Simulation summary

## defect chalcopyrite cadmium gallium telluride
HSE06@PBE results
calculated electronic band gap: 1.67 eV

## cubic perovskite silver tantalate
HSE06@PBE results
calculated electronic band gap: 3.37 eV

## TiGeO<sub>4</sub> (space group Cmmm), at the lattice parameters of SnGeO<sub>4</sub>
PBE results
calculated electronic band gap: 0.81 eV

## ScGe<sub>2</sub>GaTe<sub>5</sub> (space group P3m1)
HSE06 results
calculated electronic band gap: 0.00 eV

## MoSTe, sheet, -2% biaxial strain in its plane
PBE+SOC results
calculated electronic band gap: 1.16 eV

## ordered Ge<sub>1.5</sub>Si<sub>1.5</sub>N<sub>4</sub> (space group Imm2), (001) in-plane biaxial strain of -1%
HSE06@PBE results
calculated electronic band gap: 3.29 eV

## YSc<sub>2</sub>Ga<sub>2</sub>N<sub>5</sub> (space group R3m)
LDA results
calculated electronic band gap: 0.75 eV

## CaHfNi<sub>4</sub>Si<sub>4</sub> (space group C2/m), under uniaxial strain of +2% in the [100] direction
PBEsol results
calculated electronic band gap: 0.00 eV

## ordered W<sub>0.5</sub>Mo<sub>0.5</sub>Te<sub>2</sub> (space group Pmmn)
r²SCAN+rVV10 results
remark: doubtful: the k-points may have missed a band edge, or a crossing of bands
calculated electronic band gap: 0.88 eV

## LiSrGaP<sub>2</sub> (space group I-4m2), under uniaxial strain of -2% in the [110] direction
r²SCAN+D3(BJ) results
calculated electronic band gap: 1.11 eV

## ferroelectric lithium niobate
HSE06@PBE results
calculated electronic band gap: 5.45 eV
experiment: band gap 4.0 eV (approximate value)

## LiScFe<sub>2</sub>O<sub>4</sub> (space group P4/mmm), at p = 8 GPa
r²SCAN results
calculated electronic band gap: 0.00 eV

## HfSi<sub>5</sub>N<sub>8</sub> (space group Pm), at the lattice parameters of GeSi<sub>5</sub>N<sub>8</sub>
AM05 results
calculated electronic band gap: 2.99 eV

## Ge<sub>2</sub>SiN<sub>4</sub> (space group Cc), under uniaxial strain of -3% in the [010] direction
HSE06 results
calculated electronic band gap: 4.28 eV

## boron nitride (BN) (space group P-6m2)
GW (G0W0 from LDA) results
calculated electronic band gap: 5.80 eV
experiment: optical gap 6.04 eV (deep-UV cryogenic micro-photoluminescence of the exciton)

## RbSb<sub>2</sub> (space group Fd-3m), at the lattice parameters of KSb<sub>2</sub>
PBEsol results
calculated electronic band gap: 0.00 eV

## 21R-SiC (space group R3m)
PBEsol results
calculated electronic band gap: 1.74 eV
experiment: band gap 2.86 eV (21R, exciton energy gap, at 4.2 or 6 K)

## Mn<sub>2</sub>Fe<sub>3</sub> (space group Fmmm), (001) in-plane biaxial strain of -3.6%
SCAN results
calculated electronic band gap: 0.00 eV

## TaAlF<sub>5</sub> (space group Immm), +4.5% (001) biaxial strain, out-of-plane dimension fixed
PBE+D3(BJ) results
calculated electronic band gap: 0.00 eV

## GaBP<sub>2</sub> (space group R3m)
LDA results
calculated electronic band gap: 0.22 eV

## SnSi<sub>6</sub>C<sub>7</sub> (space group R3m), ε = +3% along [1-100], all other strain components zero
PBE+D3 results
calculated electronic band gap: 0.75 eV

## lithium arsenide (Li<sub>3</sub>As) (space group P6/mmm)
PBE results
calculated electronic band gap: 0.95 eV

## HfNiSi<sub>2</sub> (space group Pmm2), at p = 10 GPa
PBEsol results
calculated electronic band gap: 0.00 eV

## HfSn<sub>2</sub>O<sub>6</sub> (space group I4/mmm)
PBEsol results
calculated electronic band gap: 0.64 eV

## yttrium fluoride (YF<sub>3</sub>) (space group Pm-3m)
r²SCAN results
calculated electronic band gap: 7.97 eV

## ordered W<sub>0.5</sub>Mo<sub>0.5</sub>S<sub>2</sub> (space group P-6m2)
optB88-vdW results
calculated electronic band gap: 0.89 eV
experiment: W0.5Mo0.5S2 (alloy, P63/mmc): band gap 1.4 eV (photoluminescence at ambient conditions)

## Li16Ta2N8O (space group R-3)
PW91 results
calculated electronic band gap: 3.43 eV

## lanthanum niobate (LaNbO<sub>4</sub>) (space group P-4m2)
HSEsol results
calculated electronic band gap: 2.71 eV
experiment: LaNbO4 (monoclinic fergusonite, C2/c): band gap 4.35 eV (powder, UV-vis diffuse reflectance)

## ordered In<sub>0.5</sub>Al<sub>0.5</sub>N (space group P3m1), at the lattice parameters of InGaN<sub>2</sub>
r²SCAN results
calculated electronic band gap: 0.94 eV
experiment: In0.5Al0.5N (alloy, wurtzite, P63mc): optical gap 2.56 eV (film, sputtered on sapphire, degenerate n-type 10^20-10^21 cm-3, Burstein-Moss shifted)

## ordered Ta<sub>0.5</sub>Nb<sub>1.5</sub>CN (space group Pmm2), (001) in-plane biaxial strain of +1%
PBEsol results
calculated electronic band gap: 0.00 eV

## Ag<sub>3</sub>Cu<sub>2</sub>NiSn<sub>2</sub> (space group Amm2), (010) in-plane biaxial strain of -0.75%
RPBE results
calculated electronic band gap: 0.00 eV

## Sc<sub>5</sub>InN<sub>6</sub> (space group Cmmm), (100) in-plane biaxial strain of +2%
HSEsol results
calculated electronic band gap: 1.38 eV